Calculations on KBiSe2 [R-3m] with PBE0 yield a lattice constant a of 4.269 Å and a lattice constant c of 23.153 Å. Experimentally, KBiSe2 (R-3m) has a = 4.264, c = 23.029 Å (298 K, synchrotron powder diffraction).

With r2SCAN+D4, we obtain for pyrochlore LHO [Fd3̄m] an energy of formation of -3.90 eV/atom.